First-principles data

- SnSi4C3Ge2 (space group R3m), at 8 GPa: GFN1-xTB (tight binding) computed band-gap energy 0.00 eV
- defect chalcopyrite ZnGa2Se4, under biaxial strain of +1% in the (001) plane: HSE06@PBE computed band-gap energy 2.18 eV [lab value: unstrained ZnGa2Se4 (defect chalcopyrite, I-4): band gap 2.2 eV (298 K, approximate)]
- Ga2TeSe (space group P-6m2), P-6m2 order with 5% unlike pairs: PBE0@PBE computed band-gap energy 1.49 eV [lab value: GaTe0.5Se0.5 (alloy, monoclinic, C2/m): band gap 1.8 eV (nanostructure, photoluminescence)]
- W4TiN5 (space group I4/m, No. 87), external pressure of 3 GPa: vdW-DF2 computed band-gap energy 0.00 eV
- ScGeSbTe4 (space group F222, No. 22), F222 ordered phase: PBEsol computed band-gap energy 0.00 eV
- Al2TaVO8 (space group P2, No. 3): PBEsol computed band-gap energy 1.70 eV
- ordered SiTe0.5S1.5 (space group C2, No. 5): PBE computed band-gap energy 2.18 eV
- Ca2PbO4 (space group Pbam, No. 55): PBE computed band-gap energy 1.47 eV [lab value: band gap 2.94 eV (orthorhombic, powder)]
- WMo3S6Se2 (space group Pm, No. 6), under uniaxial strain of +1% in the [010] direction: PBE0@PBE computed band-gap energy 1.99 eV
- Ag11CuSn4 (space group Pmm2, No. 25): LDA computed band-gap energy 0.00 eV
- ScInO3 (space group P6_3/mmc, No. 194), in the ScGaO3 lattice: HSE06 computed band-gap energy 4.29 eV
- Hf3Zr2Se10 (space group P-3m1): HSE06@PBE computed band-gap energy 0.96 eV
- tetragonal SrTiO3 (space group I4/mcm): HSE06 computed band-gap energy 3.28 eV [lab value: band gap 3.22 eV (perovskite, single crystal, 8 K, photoluminescence)]
- CrB-type ScSi: revTPSS computed band-gap energy 0.00 eV [lab value: band gap 0 eV (metallic, no gap)]
- MgGeNP (space group P3m1, No. 156), under uniaxial strain of +1% in the [11-20] direction: HSE06@PBE computed band-gap energy 2.03 eV
- rhombohedral KNbO3 (space group R3m): HSE06@PBE computed band-gap energy 4.14 eV
- HfO2 (space group P6_3mc, No. 186): PBE+D3(BJ) computed band-gap energy 4.53 eV [lab value: HfO2 (amorphous): band gap 5.7 eV (electron energy loss spectroscopy)]
- Cd4SSe2Te (space group P3m1, No. 156), under biaxial strain of -1.5% in the (0001) plane: PBE computed band-gap energy 0.00 eV
- B2 AuCd, (001) plane strained biaxially by +2.4%, remaining dimensions unchanged: LDA+SOC computed band-gap energy 0.00 eV
- HfGeTe4 (space group Cmc2_1, No. 36): rev-vdW-DF2 computed band-gap energy 0.22 eV [lab value: band gap 0.6 eV (UV-vis-NIR absorption)]
- CdZnSSe (space group P3m1), on the lattice of HgZnSSe: LAK computed band-gap energy 1.29 eV [lab value: Cd0.5Zn0.5S0.5Se0.5 (wurtzite, P63mc): band gap 2.43 eV (film, 300 K, optical transmission)]
- Cr3MoO12 (space group Cmmm, No. 65), in the W3MoO12 lattice: LDA (remark: doubtful) computed band-gap energy 0.00 eV
- Cs4BiTaCl12 (space group R-3m): WC computed band-gap energy 0.87 eV
- HfNbNO3 (space group P21): HSE06 computed band-gap energy 3.71 eV